CdZnSe2 (space group No. 160) was studied in HSE06@PBE, where its theoretical lowest direct band-gap energy E_dir equals 1.604 eV. Measurements on CdZnSe2 (alloy, F-43m) find a band gap of 2.1 eV (experimental value quoted from Adachi's 2009 compilation).
Within GGA-PBE, PZT 50/50 (Pb2ZrTiO6) (space group No. 123) is found to have a theoretical lowest direct band-gap energy E_dir of 1.546 eV.
Within HSE03, CdZnO2 (space group No. 115) (on the lattice of MgZnO2) is found to have a theoretical lowest direct band-gap energy E_dir of 1.376 eV.
Within AM05, Na2FI (space group No. 166) is found to have a theoretical lowest direct band-gap energy E_dir of 1.918 eV.
A free-standing 2D crystal of SnSSe (on the lattice of TiSSe) was studied in r2SCAN meta-GGA, where its theoretical lowest direct band-gap energy E_dir equals 1.563 eV.
Within HSE06 hybrid DFT, ScGaN2 (space group No. 156) is found to have a theoretical lowest direct band-gap energy E_dir of 3.250 eV.
CaMgAsI (space group Pmm2) was studied in LDA (VWN), where its theoretical lowest direct band-gap energy E_dir equals 1.237 eV.
Sr2TiSnO6 (space group Fm-3m) was studied in HSE06 hybrid DFT, where its theoretical lowest direct band-gap energy E_dir equals 4.688 eV.
Within HSE06@PBE, Pb2ZrGeN4 (space group No. 8) (-2% biaxial strain in the (100) plane) is found to have a theoretical lowest direct band-gap energy E_dir of 2.892 eV.
In5GaAs6 (space group P-4m2) (at 1 GPa) was studied in PBEsol0, where its theoretical lowest direct band-gap energy E_dir equals 1.158 eV.
InGaP2 (space group No. 156) was studied in GGA-PBE, where its theoretical lowest direct band-gap energy E_dir equals 0.574 eV. When Ga0.5In0.5P (alloy, F-43m) is measured, the band gap is 1.98 eV.
2H-tin disulfide (-3% uniaxial strain along [11-20], other dimensions held) was studied in HSE06@PBE, where its theoretical lowest direct band-gap energy E_dir equals 2.704 eV. When unstrained SnS2 (P-3m1) is measured, the smallest direct gap is 2.88 eV (optical measurement).
Within HSE06@PBE, Pb3HfSn2O9 (space group No. 123) is found to have a theoretical lowest direct band-gap energy E_dir of 4.141 eV.
Within HSE06@PBE, Al3GaS6 (space group No. 146) (+2.25% uniaxial strain along [0001]) is found to have a theoretical lowest direct band-gap energy E_dir of 2.790 eV.
Within HSE06@PBE, a free-standing 2D crystal of lead(II) oxide (PbO) (-1.5% uniaxial strain in its plane, at right angles to a shortest lattice vector) is found to have a theoretical lowest direct band-gap energy E_dir of 3.538 eV.
Within HSE06@PBE, wurtzite GaP (space group P63mc) is found to have a theoretical lowest direct band-gap energy E_dir of 2.162 eV. Experimentally, GaP (P63mc) has a band gap of 2.19 eV (nanostructure, film, 10 K, photoluminescence excitation).
Within r2SCAN meta-GGA, Ru4SnSi3 (space group No. 146) (on the lattice of Ru4GeSi3) (remark: doubtful: the gap is so narrow that the bands may be crossed or inverted) is found to have a theoretical lowest direct band-gap energy E_dir of 0.249 eV.
Within HSE06@PBE, Al4MgZnO8 (space group No. 216) (+2% biaxial strain in the (111) plane, other dimensions held) is found to have a theoretical lowest direct band-gap energy E_dir of 5.669 eV.
GeSi2N4 (space group No. 11) (-1% biaxial strain in the (010) plane) was studied in HSE06@PBE, where its theoretical lowest direct band-gap energy E_dir equals 5.568 eV.
Within GW (G₀W₀@PBE), lithium hydride (LiH) (space group No. 225) (+2% biaxial strain in the (001) plane, other dimensions held) is found to have a theoretical lowest direct band-gap energy E_dir of 4.832 eV.
lanthanum metaborate (LaB3O6) (space group No. 5) was studied in GW (G₀W₀@PBE) (remark: doubtful), where its theoretical lowest direct band-gap energy E_dir equals 10.17 eV.
Within HSE06@PBE, SnSi9 (space group I-4) is found to have a theoretical lowest direct band-gap energy E_dir of 1.774 eV.
A free-standing 2D crystal of ZrSnS4 was studied in HSE06 hybrid DFT, where its theoretical lowest direct band-gap energy E_dir equals 1.847 eV.
Within HSE06@PBE, ZrSi3O8 (space group No. 10) is found to have a theoretical lowest direct band-gap energy E_dir of 3.272 eV.